First-principles data

InSc2Hf (space group P4/mmm); DFT-PBEsol; volume per atom 22.0 Å³/atom
Pt2Ni2GeSi (space group P4mm); DFT-PBEsol; volume per atom 13.0 Å³/atom
cesium tin iodide (space group I4/mcm); MACE-MPA-0 (machine-learned potential); volume per atom 48.9 Å³/atom [experiment: CsSnI3 (Pnma): volume 43.59 Å³/atom (300 K, diffraction)]
Cd2Hg2ZnS5 (space group I-4m2), under biaxial strain of -1.5% in the (001) plane; Stillinger-Weber (force field); volume per atom 23.5 Å³/atom